Simulation summary

CsMnBr3 (P63/mmc) by LAK -> cell volume per atom 33 A^3/atom; vs lab value: volume 32.76 Å³/atom (diffraction)
KTP-type TlTiO5P by revPBE (remark: of the electrons alone, at long wavelengths) -> n 2.07, Δn 0.0579
SbF3 (Ama2) by rVV10 -> E_f -2.4 eV atom⁻¹; vs lab value: formation enthalpy -915.5 kJ/mol (orthorhombic, 298 K)
PdErSb (F-43m) by r2SCAN0 -> second-order elastic constant C33 168 GPa, second-order elastic constant C44 59.9 GPa, second-order elastic constant C66 59.9 GPa
orthorhombic GaLaO3 by HSEsol -> static dielectric constant ε0 25; vs lab value: static permittivity 27 (by microwave measurement, on a polycrystal)
trippkeite (CuAs2O4) by BLYP (remark: it relaxed far from the starting structure; without LO-TO splitting) -> highest phonon wavenumber at q = 0 (without LO–TO splitting) 720 cm⁻¹; vs lab value: highest zone-centre phonon 810 cm⁻¹ (micro-Raman)
Rh2S3 (Pbcn) by r2SCAN+D3 -> E_f -0.7 eV atom⁻¹; vs lab value: formation enthalpy -262.8 kJ/mol (298 K)
WOF4 (P-1) by RPBE (remark: it relaxed far from the starting structure) -> cell volume per atom 23 A^3/atom; vs lab value: WOF4 (C2/m): volume 14.86 Å³/atom (diffraction)
defect chalcopyrite HgIn2Te4 (I-4) by HSE06 -> calculated Eg 1.3 eV; vs lab value: band gap 0.86 eV
In3Ce (Pm-3m) by revPBE -> spin magnetic moment μS on the cerium atom 0.83 μB; vs lab value: ordered moment 0.5 μB (cubic AuCu3 type, for Ce, neutron diffraction)
Ta4Na2O11 (R-3c) by vdW-DF-cx -> lattice parameter a 6.209 Å, cell parameter along the c axis 36.784 Å; vs lab value: a = 6.208, c = 36.659 Å (hexagonal)
C14 Os2Y by LAK -> cell volume per atom 18 A^3/atom
EuLi2GeS4 (I-42m) by PBEsol -> spin magnetic moment μS on the europium atom 6.78 μB
β-GeS2 (P21/c) by MS2 -> E_f -0.4 eV atom⁻¹; vs lab value: formation enthalpy -125 kJ/mol (at 298 K, by fluorine bomb calorimetry)
zinc-blende AlP by r2SCANh -> electronic dielectric constant 7.06; vs lab value: electronic permittivity 7.6 (cubic)
tetragonal TlSe by r2SCAN0 -> θ_Debye 141 K; vs lab value: Debye temperature 180 K (tetragonal)
CsCl-type NiTi by PBE+D3 -> E_f -0.4 eV atom⁻¹; vs lab value: formation enthalpy -67 kJ/mol (B2)
MgCu2-type Ni2Sc by r2SCAN -> cell volume per atom 13 A^3/atom; vs lab value: volume 13.72 Å³/atom (diffraction)
PbLi2GeS4 (I-42m) by r2SCANh -> calculated Eg 3.2 eV; vs lab value: band gap 2.41 eV
A15 Nb3Pb (Pm-3n) by revPBE -> cell volume per atom 20 A^3/atom; vs lab value: volume 18.30 Å³/atom (diffraction)
beta-Ga2Se3 (Cc) by rev-vdW-DF2 -> cell volume per atom 25 A^3/atom; vs lab value: volume 24.56 Å³/atom (diffraction)
InKS2 (C2/c) by rev-vdW-DF2 -> cell volume per atom 28 A^3/atom; vs lab value: volume 27.91 Å³/atom (diffraction)
scheelite-type BaWO4 (I41/a) by LDA -> electronic dielectric constant 3.67
skutterudite CoAs3 by revPBE+D3 -> calculated Eg 0.0 eV; vs lab value: band gap 0.18 eV (skutterudite, polycrystal, hot-pressed, thermal gap from resistivity)
calcite-type CdCO3 by AM05 -> isotropic shear modulus 34.0 GPa, polycrystalline Young's modulus E 91.3 GPa, aggregate Poisson's ratio 0.342, second-order elastic constant C11 177 GPa, second-order elastic constant C12 91.0 GPa, second-order elastic constant C13 71.0 GPa
AgCs2F4 (Cmce) by r2SCAN -> spin magnetic moment μS on the silver atom 0.56 μB
CsScSe2O6 (Pnma) by vdW-DF2 -> lattice parameter a 17.961 Å, unit-cell edge length b 5.768 Å, cell parameter along the c axis 7.101 Å; vs lab value: a = 17.48, b = 5.604, c = 6.992 Å (298 K, diffraction, on the paper's own axes)
Nb3Ir (Pm-3n) by rev-vdW-DF2 -> lattice parameter a 5.140 Å; vs lab value: a = 5.133 Å (A15)
Au3Hf (Pmmn) by r2SCAN -> E_f -0.5 eV atom⁻¹
Rb3Sb2Br9 (P-3m1), at the r2SCAN+rVV10 geometry by G0W0@HSE06 -> calculated Eg 3.3 eV; vs lab value: optical gap 2.48 eV
bcc Fe (Im-3m) by r2SCAN+D3 -> isotropic shear modulus 68.7 GPa, polycrystalline Young's modulus E 183 GPa, aggregate Poisson's ratio 0.332, second-order elastic constant C11 232 GPa, second-order elastic constant C12 157 GPa, second-order elastic constant C13 157 GPa; vs lab value: shear modulus 82 GPa (α bcc), Young's modulus 210 GPa (α, 293 K), Poisson's ratio 0.29 (α, 298 K), C11 230 GPa (α, single crystal, 298 K), C12 141 GPa (α, bcc, single crystal, 298 K)
SnCdP2 chalcopyrite by PBE0 -> electronic dielectric constant 9.45; vs lab value: electronic permittivity 10 (chalcopyrite, 300 K, unpolarized, infrared)